BaAgCuPb2 (No. 129); r²SCAN+rVV10+SOC; density of states within about 0.2 eV of the Fermi level 0.464 states/eV per atom
Sc2C (P-3m1), -0.75% biaxial strain in the (0001) plane; GGA-PBEsol; volume 17.3 Å³ per atom
CdBr2, atomically thin sheet, on the lattice of CdCl2; HSE06@PBE; theoretical smallest direct gap 4.421 eV
SnGeCSi5 (No. 16), -1.5% uniaxial strain along [001]; GGA-PBEsol; density of states within about 0.2 eV of the Fermi level 0.167 states/eV per atom; energy relative to the unstrained cell 1.301 meV/atom; uniaxial stress, positive in tension -1.456 GPa
LaPt4In (No. 65); GGA-PBEsol; reflectance at 589 nm 61.73 %; refractive index at 589 nm 2.721; extinction coefficient at 589 nm 3.820; refractive index at 193 nm 1.590; extinction coefficient at 193 nm 1.565
BaHSeBr (No. 186); GGA-PBEsol (remark: without LO-TO splitting); top optical phonon 2350 cm⁻¹
PdSn3 (No. 59); r2SCAN meta-GGA; energy of formation -0.11 eV per atom
ordered Al0.5Ga0.5 (No. 63); WC (remark: doubtful); density of states within about 0.2 eV of the Fermi level 0.541 states/eV per atom; mean Fermi velocity 10.49 10⁵ m/s
Zr3Pd2Ni2Bi2P2 (No. 6); r2SCAN meta-GGA; volume 18.4 Å³ per atom
Mg2Al (Cmcm); r2SCAN meta-GGA; bulk modulus 51 GPa
CsBi4Te6 (No. 12), +2% biaxial strain in the (100) plane, other dimensions held; GGA-PBEsol; mean electron mass 0.17 electron masses
K2AlGaSe4 (No. 5), C2 order with 33% unlike pairs; AM05 (remark: doubtful: it includes the strain energy of another functional's geometry); energy of formation -1.08 eV per atom
Fe5RhPd2 (I4/mmm); MACE-MPA-0 (machine-learned potential); energy of formation 0.02 eV per atom
La3Pt2CuIn3 (No. 189); HSE06 hybrid DFT; lowest optical phonon at the zone centre (negative if imaginary) 69.55 cm⁻¹
SnZn2SeS2 (No. 12); HSE06 hybrid DFT; theoretical band gap 0.87 eV
RuCoCu2Al6 (P3m1); PET-OMat-S (machine-learned potential); bulk modulus 122 GPa
Zr3AlS (No. 63); GGA-PBEsol; bulk modulus 125 GPa
HgMg4Se2Te3 (No. 160), +1.6% uniaxial strain along [11-20]; GGA-PBEsol; mean electron mass 0.11 electron masses
RbKCdO2 (No. 107); PBEsol+D3(BJ); volume 21.4 Å³ per atom
TaCoNiGa (No. 111); r2SCAN meta-GGA (remark: doubtful: it includes the strain energy of another functional's geometry); energy of formation -0.34 eV per atom
Ti6CrWFe4 (No. 139); GGA-PBEsol; theoretical band gap 0.00 eV
NaAlS2 (R3m); r2SCAN meta-GGA; energy of formation -1.29 eV per atom
BaSr2CaS4 (No. 65), -3% biaxial strain in the (001) plane, other dimensions held; TPSS; theoretical band gap 2.20 eV
PtN2 (No. 205), +1.6% biaxial strain in the (001) plane; WC; hole mass (harmonic mean over directions) 0.238 m_e
KTaO3 (No. 221), +1.5% shear strain between [110] and [001]; DD-RSH-CAM; theoretical smallest direct gap 4.905 eV [measured: unstrained KTaO3 (Pm-3m): smallest direct gap = 4.15 eV (295 K, spectroscopic ellipsometry)]
CoSn2 (No. 140), +0.8% biaxial strain in the (100) plane; r2SCAN meta-GGA; volume 18.3 Å³ per atom [measured: unstrained CoSn2 (I4/mcm): volume = 18.42 Å³/atom (diffraction)]
C8H6N2O2Te4 (P-1), at 1.5 GPa; rVV10; volume 13.3 Å³ per atom
La4Pt2Pd2As3P (No. 5); GGA-PBEsol; density 9.127 g/cm³; mean distance to the nearest neighbour 2.682 Å; lattice constant a 8.629 Å; lattice constant b 14.94 Å; lattice constant c 9.077 Å; β of the conventional cell 118.4 °
RuIrCu2Al2 (Fmm2); GGA-PBEsol; volume 13.4 Å³ per atom
C11H12FIN4O3 (No. 1); optB86b-vdW; mean electron mass 1.95 electron masses
RuGaCl6 (No. 148); SevenNet-l3i5 (machine-learned potential); bulk modulus 38 GPa
BaSc2S4O12 (P-1); MACE-MPA-0 (machine-learned potential); bulk modulus 41 GPa